Formula & Space group & Case & Functional & Remark & Calculated band gap E$_{g}$ [eV] & experiment \\
\hline
magnesium oxide & - & (001) face, 8.5 Å thick layer & DFT-HSE06 & - & 4.9 & bulk MgO (magnesia, Fm-3m): band gap = 7.8 eV \\
indium(I) bromide & Cmcm & nanosheet, 3-layer & DFT (LDA) & - & 1.2 & bulk InBr (Cmcm): band gap = 2.13 eV (single crystal, 2 K, wavelength-modulated absorption) \\
SnPbZr$_{6}$O$_{8}$F$_{12}$ & F$\bar{4}$3m & - & HSE06@PBE & - & 3.8 & - \\
bismuth telluride & R$\bar{3}$m & nanosheet, 2-layer & vdW-DF-cx & - & 0.6 & Bi2Te3 (rhombohedral tetradymite, R-3m): band gap = 0.14 eV (film, 10 layers, 300 K, ARPES) \\
Ga$_{2}$SSe & - & nanosheet & HSEsol & - & 2.9 & - \\
barium silver oxide BaAgO$_{2}$ & Cmcm & (001) face, 8.7 Å thick layer & DFT-PBE & - & 0.9 & - \\
L12 TiPd$_{3}$ & - & (111) face, 4.5 Å thick layer & WC & - & 0.0 & - \\
Bi$_{4}$Se$_{2}$S$_{3}$Te & Cm & - & PBE+D3 & - & 0.5 & - \\
As$_{2}$SeS$_{2}$ & Cm & - & r2SCAN+rVV10 & - & 0.8 & As2SeS2 (amorphous): optical gap = 1.79 eV (298 K, photon energy where absorption coefficient is about 8 cm-1, optical transmission) \\
platinum palladium nickel silicide PtPdNi$_{2}$Si$_{4}$ & Pm & - & DFT-PBE & - & 0.0 & - \\
Al2PAs & P3m1 & - & DFT-PBEsol & - & 1.6 & - \\
PdP2 & C2/c & (100) surface, 5.9 Å film & HSE06@PBE & doubtful: the step to a band edge, which was taken from another method's bands, may not hold here & 0.5 & bulk PdP2 (C2/c): band gap = 0.65 eV \\
(100) InBAlAs3 surface & #44 & 7.6 Å film & DFT-r2SCAN & - & 0.2 & - \\
Ga$_{2}$AlNP$_{2}$ & Imm2 & - & PW91 & - & 0.4 & - \\
rhombohedral indium gallium aluminum oxide InGaAl2O6 & #146 & - & HSE06@PBE & - & 4.8 & - \\
WS2 & - & sheet & GFN1-xTB (tight binding) & - & 2.2 & - \\
C14 zirconium dialuminide & - & - & DFT-r2SCAN & - & 0.0 & band gap = 0 eV (a metal, no gap) \\
indium scandium oxide InScO$_{3}$ & P3m1 & - & DFT-r2SCAN & - & 2.7 & - \\
δ-gallium selenide & - & nanosheet, thickness 1 layer & r2SCAN+D3(BJ) & - & 2.6 & GaSe (P63mc): band gap = 3.5 eV (film, 1 layer, 77 K, scanning tunnelling spectroscopy) \\
LaOBiS$_{2}$ & P4/nmm & nanosheet, thickness 1 layer & DFT (LDA) & - & 0.8 & LaOBiS2 (P4/nmm): optical gap = 1.0 eV (from a Tauc plot that assumes a direct transition, at an unstated temperature, by diffuse reflectance, on a powder) \\
GeSi2N4 & P21/m & (010) surface, 5.9 Å film & DFT (LDA) & - & 1.7 & - \\
InB$_{2}$N$_{3}$ & Cm & - & DFT-PBE & - & 0.0 & - \\
2H-SiC & P63mc & (10-10) surface, 8.0 Å film, hydrogen-capped & r2SCAN+rVV10 & - & 3.4 & bulk SiC (2H, P63mc): band gap = 3.2 eV \\
tantala & Pmmn & (010) face, 6.5 Å thick layer & DFT-PBEsol & - & 1.9 & bulk Ta2O5 (phase not stated): band gap = 4.0 eV (approximate) \\
magnesium germanium nitride & P3m1 & (11$\bar{2}$0) face, 9.7 Å thick layer & HSE06@PBE & - & 1.9 & MgGeN2 (Pna21): band gap = 4.28 eV (film, optical transmittance) \\
Al$_{5}$P$_{3}$As$_{2}$ & Imm2 & (100) face, 7.9 Å thick layer & PBE+D3 & - & 1.3 & - \\
Ti$_{12}$BCSi$_{4}$ & P$\bar{6}$2m & - & DFT-PBEsol & - & 0.0 & - \\
copper chromium telluride CuCrTe$_{2}$ & P$\bar{4}$m2 & nanosheet, 2-layer & rev-vdW-DF2 & - & 0.0 & - \\
c-boron nitride & - & (110) face, 7.6 Å thick layer & DFT (LDA) & - & 2.3 & bulk BN (cubic (zincblende), F-43m): band gap = 6.0 eV (indirect) \\
yttrium lutetium oxide YLuO$_{3}$ & R3c & - & mBJ & - & 6.6 & - \\
alpha-tin monosulfide & Pnma & - & PBE0@PBE & - & 2.0 & band gap = 1.08 eV (300 K, optical absorption) \\
Bi$_{2}$Sb$_{2}$SeTe$_{5}$ & C2/m & nanosheet, thickness 1 layer & HSE06@PBE & - & 1.1 & - \\